Calculated properties

Formula  Symmetry  Case  Method  Remark  Result  lab value
chalcopyrite CdGeAs2  -  -  HSE06  -  calculated direct band gap 0.469 eV  band gap = 0.53 eV
MgSnP2O8  C2/m  -  PBEsol  -  calculated direct band gap 2.972 eV  -
BaMgF4  Cmcm  -  MS-B86bl  -  calculated direct band gap 8.103 eV  BaMgF4 (Cmc21): optical gap = 9.5 eV (absorption onset from transmission and excitation spectra)
chrysene (C18H12)  -  -  HISS  -  calculated direct band gap 3.506 eV; directionally averaged hole effective mass (harmonic mean) 1.811 m₀  optical gap = 3.3 eV (20 K, transmission EELS)
monoclinic ZnNaRbS2  C2/c  -  HSEsol  -  calculated direct band gap 3.278 eV  -
orthorhombic Bi2NiCs2  Cmcm  -  r2SCANh  -  calculated direct band gap 1.134 eV  -
PbNbNO2  P4/mmm  -  HSE06  -  calculated direct band gap 0.595 eV  -
orthorhombic CuBiBaTe3  Cmcm  on the lattice of BaYCuTe3  B3PW91  -  calculated direct band gap 2.109 eV; median ħω of optical transitions 4.269 eV  -
cubic AlCoMnTa  F-43m  -  r2SCAN  -  calculated direct band gap 0.551 eV  -
monoclinic NbLu2LiO6  P2_1/c  +0.8% biaxial strain in the (010) plane  HSE06  -  calculated direct band gap 5.316 eV; elastic strain energy 0.746 meV/atom; average in-plane stress (tensile positive) 1.283 GPa  -
MgTa2S4  Imm2  at 16 GPa  rVV10  doubtful: the gap is so narrow that the bands may be crossed or inverted  calculated direct band gap 0.416 eV  -
triclinic C2H8ClNOGe  P-1  on the lattice of C2H8ClNOSi  rVV10  -  calculated direct band gap 3.776 eV  -
trigonal Mo2HfSe8  P-3m1  -  TPSS  -  calculated direct band gap 0.486 eV  -
2H β-GaSe  -  -2% uniaxial strain along [11-20]  r2SCAN-L  -  calculated direct band gap 1.544 eV  unstrained GaSe (P63/mmc): smallest direct gap = 1.97 eV (powder, diffuse reflectance)
triclinic C8H10FNO  P-1  -  DD-r2SCANH  -  calculated direct band gap 5.839 eV  -
Ga2Al2NP3  P3m1  -  B3PW91  -  calculated direct band gap 1.325 eV  -
CaSbO3  R-3  +1.5% shear strain between [11-20] and [0001]  vdW-DF2  -  calculated direct band gap 1.416 eV  -
monoclinic Ga2AlCu4BS8  C2  -0.5% biaxial strain in the (001) plane  SCAN+rVV10  -  calculated direct band gap 1.781 eV  -
CO2 phase III  -  -2.4% uniaxial strain along [100]  r2SCAN-L  -  calculated direct band gap 7.243 eV  -
triclinic ordered Cs0.4Na0.2Li0.4Br  P1  +3% uniaxial strain along [100]  HSE06  -  calculated direct band gap 5.405 eV  -
SnZrBr6  C2/m  -  HSE06+D3  -  calculated direct band gap 2.687 eV; G_H 8.06 GPa; E_VRH 20.33 GPa; isotropic Poisson ratio (VRH) 0.261  -
rhombohedral Rh3CoSb4S4  R3  -  GW (G₀W₀@r2SCAN)  -  calculated direct band gap 1.779 eV  -
monoclinic TiAl2BaO6  P2_1/c  at 2.5 GPa  HSE06  -  calculated direct band gap 4.752 eV  -
tetragonal CSe2  P4_2/mnm  at 4 GPa  DD-RSH-CAM  -  calculated direct band gap 2.615 eV  -
pseudobrookite-type Ti2MgO5  -  +1.6% biaxial strain in the (010) plane  TASK  -  calculated direct band gap 3.730 eV  unstrained Ti2MgO5 (pseudobrookite, Cmcm): band gap = 3.4 eV
tetragonal Zr3GeO8  I-42m  at 1.5 GPa  PBEsol  -  calculated direct band gap 4.209 eV  -
monoclinic C26H16S2  P2/c  -  HSE06+D3(BJ)  -  calculated direct band gap 3.263 eV  -
C2H8ClN5O  P-1  at 6 GPa  HSE06+D3  -  calculated direct band gap 5.691 eV  -
Rb2TeBr2Cl2I2  C2/m  -3% uniaxial strain along [010]  PBEsol  -  calculated direct band gap 2.034 eV  -
monoclinic Bi2CuLiSe4  P2/m  -  evGW@r2SCAN  -  calculated direct band gap 1.017 eV  -
tetragonal MgCaRb2Sb2  P-4m2  -  HSE06  -  calculated direct band gap 1.814 eV  -
orthorhombic ordered CoCl0.5I2.5  Amm2  -  HSE06  -  calculated direct band gap 1.326 eV  -